Computed values

TiSiO4 (F-43m), +2.4% shear strain between [110] and [001] by rigid-ion Morse (force field) (remark: without LO-TO splitting) -> highest zone-center phonon 1059 cm-1
β-gallium mononitride by DFT (PBE) (remark: without LO-TO splitting) -> highest zone-center phonon 513 cm-1 [expt.: highest zone-centre phonon = 552 cm⁻¹]
C15 Rh2Ca, pressurized to 5 GPa by PET-OMat-S (machine-learned potential) (remark: without LO-TO splitting) -> highest zone-center phonon 274 cm-1
Sc2YAlO6 (scandium yttrium aluminum oxide) (#8) by MACE-MPA-0 (machine-learned potential) (remark: without LO-TO splitting) -> highest zone-center phonon 773 cm-1
MnFe3Pt2Pd2 (Pmmm) by PET-OMat-S (machine-learned potential) (remark: without LO-TO splitting) -> highest zone-center phonon 250 cm-1
MgCd2O3 (P-3m1), -1% biaxial strain in the (0001) plane by MACE-MPA-0 (machine-learned potential) (remark: without LO-TO splitting) -> highest zone-center phonon 497 cm-1
TaAl2 (Fm-3m) by EAM (force field) (remark: without LO-TO splitting) -> highest zone-center phonon 193 cm-1
InAl2 intermetallic (#139), pressurized to 12 GPa by PET-OMAD-S (machine-learned potential) (remark: without LO-TO splitting) -> highest zone-center phonon 336 cm-1
trigonal elemental selenium (#154), ε_biax = -2.4% in the (0001) plane by r²SCAN+rVV10 (remark: without LO-TO splitting) -> highest zone-center phonon 222 cm-1 [expt.: unstrained Se (trigonal, P3121): highest zone-centre phonon = 233 cm⁻¹ (vibrational spectroscopy)]
CuAuSn6Bi2 intermetallic (#5) by MACE-MPA-0 (machine-learned potential) (remark: without LO-TO splitting) -> highest zone-center phonon 129 cm-1
BiNbO4 (Cmmm) by SevenNet-l3i5 (machine-learned potential) (remark: without LO-TO splitting) -> highest zone-center phonon 708 cm-1 [expt.: BiNbO4 (Pnna): highest zone-centre phonon = 894 cm⁻¹ (powder, Raman scattering at room temperature)]
bromargyrite (silver monobromide) by PW91 (remark: without LO-TO splitting) -> highest zone-center phonon 72 cm-1 [expt.: highest zone-centre phonon = 85 cm⁻¹ (25 K, far-infrared reflection)]